DFT results

We ran r2SCAN on WN2 (space group Fd-3m) and found that its square root of the per-axis mean-square displacement (MSD) of W at 0 K is 0.030 angstrom and its square root of the per-axis mean-square displacement (MSD) of N at 0 K is 0.069 angstrom.

We ran r2SCAN on CdSnF6 (space group R-3) (at 300 K) and found that its a-axis lattice thermal conductivity is 2.1 W/mK, its LTC along the b-axis is 2.1 W/mK and its phonon thermal conductivity parallel to c is 2.9 W/mK.

We ran r2SCAN+U on ErCrTeO6 (space group P-31c) (remark: 4f levels left out) and found that its calculated Eg is 3.19 eV.

When SrMnSeO6 (space group P312) is calculated with r2SCAN+U and HSE06, the maximum TSM electromechanical coupling k² is 0.4 %, the maximum effective transverse piezoelectric coefficient e31,f is 0.25 C/m² and the highest piezoelectric harvester figure of merit is 0.56 GPa.

We ran r2SCAN on CaMnSn (space group P4/nmm) (at 300 K) and found that its a-axis lattice thermal conductivity is 5.0 W/mK, its LTC along the b-axis is 5.0 W/mK and its phonon thermal conductivity parallel to c is 3.4 W/mK.

When SrGaAsO (space group P63mc) is calculated with r2SCAN, the Sr phonon band center is 129 cm⁻¹, the Ga phonon band center is 189 cm⁻¹, the As phonon band center is 164 cm⁻¹ and the O phonon band center is 388 cm⁻¹.

When K4IrO4 (space group C2/m) is calculated with r2SCAN and HSE06, the max. polar LO freq. is 689 cm⁻¹.

When YbNi2 (space group Fd-3m) is calculated with r2SCAN, the cell volume per atom is 14.6 A^3/atom. Experiment gives it a volume of 14.91 Å³/atom (diffraction).